Calculated properties

We ran optB86b-vdW on CuTiSe₂ (space group Pm, No. 6) and found that its largest atomic moment is 0.74 μB, its magnetisation is 0.15 T and its size of the spin polarisation at Fermi level is 48 %.

When Pd₂Cu (space group P3̄m1, No. 164) is calculated with revTPSS, the density is 11.25 g/cm³ and the states at Fermi level is 1.17 per eV per atom.

When Sr₅NiCu₄ (space group Cmcm, No. 63) is calculated with r2SCAN meta-GGA, the formation energy is 0.0 eV per atom.

When Sr₂ScGaSe₅ (space group Cmc2₁, No. 36) is calculated with r2SCAN meta-GGA, the bulk modulus is 44 GPa.

When Hg (P21/c) is measured, the volume is 45.13 Å³/atom (diffraction). When mercury (space group Fm3̄m, No. 225) is calculated with r2SCAN+rVV10, the volume is 25 Å³ per atom.

When the (0001) surface of GeNF (space group P3̄m1, No. 164) is calculated with r2SCAN+rVV10, the semilocal ionisation energy is 10.47 eV and the semilocal electron affinity is 7.10 eV.

When the (011) surface of α-LiUO2(AsO4) (space group P-1) is calculated with HSE06, as a correction to r2SCAN+rVV10, the ionisation energy by HSE06 is 9.15 eV.

We ran r2SCAN meta-GGA on ThNiRhGa₂ (space group P4/nmm, No. 129) and found that its density is 10.15 g/cm³, its energy above competing phases is -7 meV/atom, its cohesive energy is 5.11 eV/atom and its states at Fermi level is 0.64 per eV per atom.

We ran r2SCAN meta-GGA on Ga₂AlN₃ (space group I4̄m2, No. 119) and found that its net magnetic moment is 0.0 μB per atom.

When WReCo₂B₂ (space group Pmn2₁, No. 31) is calculated with r2SCAN meta-GGA, the net magnetic moment is 0.0 μB per atom.

We ran r2SCAN+U on vanadium pentoxide (space group P4/n, No. 85) and found that its shear modulus is 31 GPa and its Young's modulus is 70 GPa.

When CoNi₃Pt₂ (space group C2/m, No. 12) is calculated with r2SCAN meta-GGA, the density is 13.85 g/cm³ and the states at Fermi level is 0.833 per eV per atom.

We ran r2SCAN meta-GGA on cobalt monogermanide (space group Pnma, No. 62) and found that its shear modulus is 99 GPa and its Young's modulus is 244 GPa.

When Ga2Ge2O7 (space group P21/c) is calculated with r2SCAN meta-GGA, the formation energy is -1.9 eV per atom.

We ran r2SCAN meta-GGA on GdBiV6O18 (space group P1) and found that its density is 4.05 g/cm³, its energy above competing phases is 52 meV/atom and its cohesive energy is 5.81 eV/atom.

We ran r2SCAN+rVV10 on alpha-Bi₂O₂(SeO₃) and found that its net magnetic moment is 0.0 μB per atom.